SnSeS in P2/m by r²SCAN+rVV10 => density 5.071 g/cm³, mean distance to the nearest neighbour 2.621 Å, mean distance from Se to its 3 nearest neighbours 2.691 Å, mean distance from S to its 3 nearest neighbours 2.592 Å
NiAgIn4 in P4/mmm by DFT-r2SCAN => density 8.012 g/cm³, mean distance to the nearest neighbour 2.706 Å, lattice constant a 4.422 Å, lattice constant c 6.632 Å, mean distance from the Ni site to its 8 nearest neighbours 2.677 Å
Li3VTe4 in P-43m by DFT-HSE06 => density 3.355 g/cm³, mean distance to the nearest neighbour 2.593 Å, mean distance from the Li site to its 4 nearest neighbours 2.760 Å
ZrAuCuSn in Pmmm by DFT-r2SCAN => density 10.64 g/cm³, mean distance to the nearest neighbour 2.944 Å, lattice constant a 4.131 Å, lattice constant b 4.195 Å, lattice constant c 4.238 Å, mean distance from the Cu site to its 12 nearest neighbours 2.961 Å
Lu2PdZnO6 in R-3 by DFT-HSE06 => density 8.740 g/cm³, mean distance to the nearest neighbour 2.031 Å, lattice constant a 5.505 Å, lattice constant c 13.42 Å, mean distance from Lu to its 6 nearest neighbours 2.272 Å
NiPt5Rh2 in I4/mmm by DFT-r2SCAN => density 17.82 g/cm³, mean distance to the nearest neighbour 2.733 Å, lattice constant a 5.471 Å, lattice constant c 7.721 Å, mean distance from Ni to its 12 nearest neighbours 2.734 Å, mean distance from Pt to its 12 nearest neighbours 2.734 Å
Ir10CoNi in I4/mmm by DFT-r2SCAN => density 20.60 g/cm³, mean distance to the nearest neighbour 2.654 Å, lattice constant a 3.832 Å, lattice constant c 22.39 Å, mean distance from Ni to its 12 nearest neighbours 2.639 Å, mean distance from Co to its 12 nearest neighbours 2.639 Å
TiRuWN3 in P-6 by DFT-r2SCAN => density 10.53 g/cm³, mean distance to the nearest neighbour 2.135 Å, lattice constant a 4.948 Å, lattice constant c 2.787 Å, mean distance from the Ru site to its 6 nearest neighbours 2.252 Å
HfTi2C3 in P3m1 by DFT-HSE06 => density 6.154 g/cm³, mean distance to the nearest neighbour 2.046 Å, lattice constant a 3.413 Å, lattice constant c 8.296 Å, mean distance from the Ti site to its 4 nearest neighbours 2.057 Å
PdAu2Sn4 in R-3m by DFT-r2SCAN => density 10.06 g/cm³, mean distance to the nearest neighbour 2.768 Å, lattice constant a 4.435 Å, lattice constant c 28.35 Å, mean distance from the Au site to its 8 nearest neighbours 2.875 Å
Sn3S2SeTe3 in R3 by rVV10 => density 5.652 g/cm³, mean distance to the nearest neighbour 2.811 Å, lattice constant a 6.920 Å, lattice constant c 18.75 Å, mean distance from the Sn site to its 6 nearest neighbours 2.873 Å
HfAgCu in P4/nmm by DFT-r2SCAN => density 11.62 g/cm³, mean distance to the nearest neighbour 2.696 Å, lattice constant a 3.389 Å, lattice constant c 8.705 Å, mean distance from the Ag site to its 10 nearest neighbours 2.880 Å
Au2ZnSiS2Te2 in C2 by DFT-HSE06 => density 6.234 g/cm³, mean distance to the nearest neighbour 2.358 Å, lattice constant a 14.16 Å, lattice constant b 5.234 Å, lattice constant c 5.876 Å, β of the conventional cell 99.20 °
iridarsenite (iridium diarsenide) by DFT-r2SCAN => density 10.73 g/cm³, mean distance to the nearest neighbour 2.442 Å, lattice constant a 6.089 Å, lattice constant b 6.097 Å, lattice constant c 6.189 Å, β of the conventional cell 112.9 °; vs measured: density = 10.92 g/cm³ (iridarsenite), a = 6.055, b = 6.072, c = 6.159 Å (powder, on the paper's own axes)
LiYSeTe in R3m by DFT-r2SCAN => density 4.848 g/cm³, mean distance to the nearest neighbour 2.913 Å, lattice constant a 4.200 Å, lattice constant c 20.35 Å, mean distance from the Li site to its 6 nearest neighbours 2.950 Å
KLu2F7 in Cmmm by DFT-r2SCAN => density 5.398 g/cm³, mean distance to the nearest neighbour 2.244 Å, lattice constant a 6.866 Å, lattice constant b 11.01 Å, lattice constant c 4.250 Å, mean distance from Lu to its 7 nearest neighbours 2.178 Å